Simulation summary

Ga$_{2}$AlP$_{2}$As (I-4m2, no. 119) | GFN1-xTB (tight binding) (remark: without LO-TO splitting) | highest phonon wavenumber at q = 0 (without LO–TO splitting) 370 cm⁻¹
Ti2MoPd (P4/mmm) | PBEsol | C13 119.2 GPa | C33 284.9 GPa | C44 40.05 GPa | Poisson's ratio (Hill) 0.367 | polycrystalline P-wave velocity 5.535 km/s | polycrystalline shear wave velocity 2.537 km/s
MgBi$_{2}$Te$_{4}$ (R-3m, no. 166) | BEEF-vdW | V/N 34.6 Å³/atom
Sc$_{2}$Al$_{3}$Ge (R-3m, no. 166) | PBEsol | ρ(300 K) 18.0 μΩ-cm
titanium monosulfide (TiS) (P6$_{3}$/mmc, no. 194), -3.6% [1-100] uniaxial strain | HSE06 | lowest ω$_{opt}$(Γ) (< 0 if imaginary) 254.1 cm⁻¹
Ge$_{3}$Sn (P-4m2, no. 115) | optB88-vdW | E$_{form}$ 0.03 eV atom⁻¹
Al$_{2}$C (P-3m1, no. 164) | rVV10 | density of states N(E) averaged over approximately E$_{F}$ ± 0.2 eV 0.150 states/eV per atom | mean carrier speed at the Fermi energy 7.287 10⁵ m/s
Ba$_{2}$MgSe$_{2}$I$_{2}$ (I4/mmm, no. 139), in the unit cell of Ba$_{2}$MgS$_{2}$I$_{2}$ | DD-RSH-CAM+SOC | theoretical smallest direct gap 3.464 eV
K$_{3}$Cu$_{3}$Sb$_{2}$ (R-3m, no. 166) | PBEsol | E$_{form}$ -0.18 eV atom⁻¹
Ti$_{4}$MoAl$_{3}$ (I4/mmm, no. 139) | OFR2 | theoretical bandgap 0.00 eV
Pd$_{2}$Al$_{3}$Sn (Pn-3m, no. 224) | PET-OMAD-S (machine-learned potential) | V/N 18.2 Å³/atom
GeSiS$_{4}$ (I-4, no. 82) | r2SCAN | E$_{form}$ -0.59 eV atom⁻¹
VTiSiC$_{3}$ (P3m1, no. 156), at 1.5 GPa | r2SCAN | density of states N(E) averaged over approximately E$_{F}$ ± 0.2 eV 0.396 states/eV per atom
MgCN2 (R-3m) | OFR2 | V/N 10.7 Å³/atom
Ca$_{2}$In$_{2}$I$_{3}$Cl$_{3}$ (Cm, no. 8) | r2SCAN (remark: doubtful: two programs disagree under PBEsol) | average electron effective mass 1.75 m_e
HfZrVN3 (P-6m2) | PBEsol | ρ(300 K) 78.5 μΩ-cm
La$_{2}$LuScO$_{6}$ (P2$_{1}$/c, no. 14) | r²SCAN+D3(BJ)-ATM | one-third of the trace of the high-frequency dielectric tensor 4.496 | directionally averaged long-wavelength refractive index 2.120
Nb5Fe (P4/mmm) | HSE06 (remark: doubtful) | total magnetic moment per atom 0.04 μB/atom
SrIn$_{2}$ (I4$_{1}$/amd, no. 141) | PBEsol | V/N 31.3 Å³/atom
CuSn4 (Ccce) | N12 | V/N 23.2 Å³/atom
half-Heusler MnCoTe, -3% [111] uniaxial strain | PBEsol (remark: without LO-TO splitting) | highest phonon wavenumber at q = 0 (without LO–TO splitting) 270 cm⁻¹
YSc$_{2}$In$_{3}$N$_{6}$ (P-3m1, no. 164) | r2SCAN | E$_{form}$ -1.00 eV atom⁻¹
Sr$_{3}$GeO$_{5}$ (P-43m, no. 215) | LDA | V/N 15.8 Å³/atom
Fe3Si (Fm-3m) | r²SCAN+rVV10 | total magnetic moment per atom 1.64 μB/atom [experiment: saturation moment per atom 1.21 μB (D0_3 (AlFe3 type), 6.5 K)]
PdSn (P6$_{3}$/mmc, no. 194) | HSE06 | density of states N(E) averaged over approximately E$_{F}$ ± 0.2 eV 0.340 states/eV per atom | mean carrier speed at the Fermi energy 10.51 10⁵ m/s
LiCuGa$_{2}$Se$_{4}$ (I-42m, no. 121), +1% strain along the [100] axis, no transverse cell relaxation | HSE06 | theoretical smallest direct gap 1.543 eV | energy difference ΔE with respect to the unstrained lattice 0.537 meV atom⁻¹ | axial stress under uniaxial loading (tensile positive) 0.755 GPa
Cs$_{2}$LiAlCl$_{6}$ (Fm-3m, no. 225) | LDA | one-third of the trace of the high-frequency dielectric tensor 3.101 | directionally averaged long-wavelength refractive index 1.761 | linear birefringence (e-ray index minus o-ray index) 0.000
B$_{2}$Al$_{2}$NP$_{3}$ (C2, no. 5) | LDA (remark: doubtful: it includes the strain energy of another functional's geometry) | E$_{form}$ -0.49 eV atom⁻¹
PtAl$_{7}$ (Fm-3m, no. 225) | PBEsol | lowest ω$_{opt}$(Γ) (< 0 if imaginary) 77.52 cm⁻¹ | λ$_{ep}$ 0.504 | mean free path of electrons at 300 K 8.502 nm
Sc$_{4}$Fe$_{3}$RuIn$_{4}$ (Imm2, no. 44) | r2SCAN (remark: doubtful: the cell isn't fully relaxed) | density of states N(E) averaged over approximately E$_{F}$ ± 0.4 eV 0.548 states/eV per atom | spin polarization near E$_{F}$ -40.16 % | maximum site-projected spin moment 2.616 μB | energy of mixing ΔE$_{mix}$ (reference states: ScRuIn and ScFeIn, both in space group I4mm) 5.420 meV atom⁻¹
MnMo$_{4}$ (R-3m, no. 166) | PBEsol (remark: not the ground state) | total magnetic moment per atom 0.18 μB/atom
MgZn$_{3}$O$_{4}$ (I-42m, no. 121), -0.5% [100] uniaxial strain | v2-sregTM | theoretical smallest direct gap 1.363 eV [experiment: Mg0.25Zn0.75O (alloy, wurtzite, P63mc): band gap 3.8 eV (film, 300 K, optical absorption)]